First-principles data

AlB3N4 [Cm] by DFT-LDA => volume 6.9 Å³/atom
CuAl4 [I4/mmm] by PBE+rVV10L => volume 15.2 Å³/atom
GaAlO3 [R3m], +1% biaxial strain in the (0001) plane by PBE+D3(BJ) => volume 10.3 Å³/atom
BPSe4 [I-4] by DFT (PBE) => volume 24.1 Å³/atom
3C-SiC [F-43m], at 5 GPa by PET-MAD-S 1.6 (machine-learned potential) => volume 10.1 Å³/atom; vs measured: SiC (F-43m) at ambient pressure: volume = 10.35 Å³/atom (diffraction)
fluorite-type platinum dialuminide [Fm-3m], at 1.5 GPa by DFT (PBEsol) => volume 16.9 Å³/atom; vs measured: PtAl2 (Fm-3m) at ambient pressure: volume = 17.20 Å³/atom (diffraction)
NaTl-type lithium aluminide, (001) in-plane biaxial strain of -2% by DFT (PBE) => volume 15.8 Å³/atom
Nb2AlC MAX phase [P6_3/mmc], (10-10) in-plane biaxial strain of -4.5% by DFT (PBEsol) => volume 13.5 Å³/atom